{"formula": "Cr2VO5", "sg": "Cc", "xc": "r2SCAN+U", "ρ_calc [g cm⁻³]": 4.87}
{"formula": "Ra₂ThSbO₆", "sg": "No. 148", "xc": "r2SCAN", "atomic volume [Å³ per atom]": 17.4}
{"formula": "RbNaMn₂O₄", "sg": "No. 4", "xc": "r2SCAN+U+rVV10", "ρ_calc [g cm⁻³]": 4.47, "decomposition energy ΔE_d (compound minus competing phases) [meV per atom]": 89}
{"formula": "U₃ZrN₄Te₂", "sg": "No. 123", "xc": "r2SCAN", "remark": "the crystal is unstable", "energy released on reaction with ice [eV per molecule]": 1.34}
{"formula": "Li2HgS2", "sg": "I4/mmm", "xc": "PBEsol", "computed VBM–CBM gap [eV]": 2.59}
{"formula": "CdTiI₆", "sg": "No. 146", "xc": "r2SCAN+D4", "formation enthalpy [eV atom⁻¹]": -0.78}
{"formula": "Sc₂TiCrC₄", "sg": "No. 71", "xc": "PBE", "total magnetic moment per atom [Bohr magnetons per atom]": 0.00}
{"formula": "Cr₅Se₇Cl", "sg": "No. 160", "xc": "r2SCAN", "ρ_calc [g cm⁻³]": 5.15, "decomposition energy ΔE_d (compound minus competing phases) [meV per atom]": 53, "atomisation energy per atom [eV atom⁻¹]": 3.66, "DOS at E_F [per eV per atom]": 0.23}
{"formula": "Rh₂VGe", "sg": "No. 139", "xc": "r2SCAN", "ρ_calc [g cm⁻³]": 10.02, "decomposition energy ΔE_d (compound minus competing phases) [meV per atom]": -36, "atomisation energy per atom [eV atom⁻¹]": 5.39, "DOS at E_F [per eV per atom]": 0.73}
{"formula": "YCo₃B₂", "sg": "No. 191", "xc": "r2SCAN", "largest local moment [Bohr magnetons]": 0.62, "saturation magnetization [T]": 0.00, "unsigned degree of spin polarisation at E_F [%]": 0.0, "energy gain of the FM state over the most stable alternative spin configuration [meV per magnetic atom]": -16}
{"formula": "Cs₂SbCl₆", "sg": "No. 225", "xc": "r2SCAN+rVV10", "ρ_calc [g cm⁻³]": 3.66, "decomposition energy ΔE_d (compound minus competing phases) [meV per atom]": -23, "atomisation energy per atom [eV atom⁻¹]": 3.06, "DOS at E_F [per eV per atom]": 0.47}
{"formula": "BiPt₃Se₅", "sg": "No. 159", "xc": "r2SCAN", "Se-p fraction of N(E_F) [%]": 64}
{"formula": "Ta₂ReB₃", "sg": "No. 63", "xc": "PBE", "atomic volume [Å³ per atom]": 10.9}
{"formula": "12R-BaFeO₃", "xc": "r2SCAN", "atomic volume [Å³ per atom]": 13.0, "expt.": "BaFeO3 (R3m): volume 13.08 Å³/atom (293 K, diffraction)"}
{"formula": "V8O", "sg": "P42/mnm", "xc": "a learned potential, quasi-harmonic to first order, on a structure that the potential relaxed and DFT didn't", "linear thermal expansion coefficient α_c at room temperature calculated with a machine learning interatomic potential [×10⁻⁶ K⁻¹]": 4.6}
{"formula": "LaGa₂Ge₂", "sg": "No. 139", "xc": "PBE", "formation enthalpy [eV atom⁻¹]": -0.35}